DFT results

Formula  Space group  System  Method  Remark  Result  expt.
GdYO3  P3m1  -  LDA  -  theoretical bandgap 3.13 eV  -
willemite-II trisilicon tetranitride  -  -0.5% biaxial strain in the (111) plane  GFN1-xTB (tight binding)  -  theoretical smallest direct gap 5.119 eV  unstrained Si3N4 (Fd-3m): band gap 4.85 eV (powder, soft X-ray emission and absorption)
2H-carborundum  -  started as wurtzite  GFN1-xTB (tight binding)  -  energy relative to the P63mc phase 26.67 meV atom⁻¹  -
WTa5Cr2N8  C2/m  no spin  PBE  -  density of states N(E) averaged over approximately E_F ± 0.4 eV 0.450 states/eV per atom  -
rock-salt zinc monoxide  Fm-3m  -0.8% biaxial strain in the (001) plane  rigid-ion Morse (force field)  -  strain-induced change in total energy 1.342 meV atom⁻¹; avg. in-plane stress (+ = tension) -3.037 GPa  -
SnGe4Te5  Cm  +2.4% biaxial strain in the (001) plane  PBE  -  electron effective mass m* 0.18 m₀  -
InAl3P2As2  Pmm2  -1.6% uniaxial strain along [100]  r²SCAN  -  theoretical smallest direct gap 1.607 eV  -
LiLaIn6  P4/mmm  +1% uniaxial strain along [110]  RPBE  -  density of states N(E) averaged over approximately E_F ± 0.2 eV 0.480 states/eV per atom  -
Mn2AlAs3  P-6m2  at 9 GPa  PBE  -  total magnetic moment per atom 0.00 μB per atom  -
Pb2ZrTiO6 (lead zirconate titanate 50/50)  I4mm  +1.5% uniaxial strain along [001]  PBE  -  cell length a 5.682 Å; length of lattice vector c 8.790 Å; calculated density 7.601 g cm⁻³; avg. NN distance r_NN 2.048 Å; minimum first-shell distance around Ti 1.795 Å; longest Ti bond length in the first coordination shell 1.990 Å  -
CrTaSe4  Cmmm  -  PBEsol  -  total magnetic moment per atom 0.46 μB per atom  -
Eu2MgO3  Immm  -  MACE-MPA-0 (machine-learned potential)  -  bulk elastic modulus 100 GPa  -
AlBN2  Cm  -  PBEsol  -  minimum first-shell distance around Al 1.858 Å; longest Al bond length in the first coordination shell 2.109 Å  -
SiGeO4  Pmn2_1  -  PBE  -  lowest zone-centre optic mode frequency (negative when imaginary) 176.9 1/cm; average ε_∞ 3.934; n_avg (long-wavelength limit, mean over directions) 1.983  -
RuAl2Co  Fm-3m  at 20 GPa  AM05  -  density of states N(E) averaged over approximately E_F ± 0.2 eV 0.473 states/eV per atom; average electron speed at the Fermi level 4.974 10⁵ m/s  -
Mg4SnSiO8  P3m1  +1.5% uniaxial strain along [0001], other dimensions held  PBEsol  -  static relative permittivity 11.6  -
Mn2IrCoGe2  P-6m2  -  PBEsol  -  density of states N(E) averaged over approximately E_F ± 0.2 eV 0.714 states/eV per atom; spin polarisation near the Fermi level -3.90 %; largest atomic spin magnetic moment 2.637 μ_B  -
Th2N2Se  I4/mmm  on the lattice of Th2N2Te  r²SCAN  -  orientationally averaged effective hole mass (harmonic average) 0.460 m₀  -
NaBiO3 (sodium metabismuthate)  R3c  started as Cc  PBEsol  -  volume per atom 13.3 Å^3/atom  NaBiO3 (R-3): volume 14.31 Å³/atom (diffraction)
2H-WSSe  P6_3mc  +5.4% shear strain between [0001] and [11-20]  LDA  -  theoretical bandgap 0.78 eV  WSSe (P3m1): optical gap 1.84 eV (film, 1 layer, photoluminescence band centre)
Fe2Co3Au3  P-4m2  on the lattice of Fe2Co3Cu3  PBEsol  -  total magnetic moment per atom 1.23 μB per atom  -
CaSnZr2O6  P4/mmm  -  LDA  -  theoretical bandgap 2.53 eV  -
Au2Cu2In3Sn  Pmm2  -2% biaxial strain in the (010) plane  r²SCAN  -  avg. in-plane stress (+ = tension) -1.716 GPa  -
NaMg4LaAs4  P2/m  -  LDA  -  orientationally averaged effective hole mass (harmonic average) 0.269 m₀  -
Pb2HfRuO6  I4/m  -  LDA  -  theoretical bandgap 0.00 eV  -
MgCdTe2  R3m  -3% biaxial strain in the (0001) plane, other dimensions held  PBEsol  without LO-TO splitting  highest optical phonon frequency at Γ 273 1/cm  -
wurtzite gallium monoarsenide  P6_3mc  -2% biaxial strain in the (10-10) plane  PBE  -  lowest zone-centre optic mode frequency (negative when imaginary) 50.04 1/cm  -
Mg2SnGeO6  R3  -  rigid-ion Morse (force field)  without LO-TO splitting  highest optical phonon frequency at Γ 805 1/cm  -
TlYS2  R-3m  -  PBE  -  electron effective mass m* 1.17 m₀  -
Cu3Au-type TiPt3  -  -1.2% biaxial strain in the (001) plane  AM05  -  volume per atom 14.5 Å^3/atom  unstrained TiPt3 (Pm-3m): volume 14.80 Å³/atom (diffraction)
LaV4Ag3O12  C2/m  -  r²SCAN  -  total magnetic moment per atom 0.00 μB per atom  -
rhombohedral perovskite potassium metaniobate  -  +1.6% biaxial strain in the (0001) plane, other dimensions held  LDA  -  lowest zone-centre optic mode frequency (negative when imaginary) 166.8 1/cm  -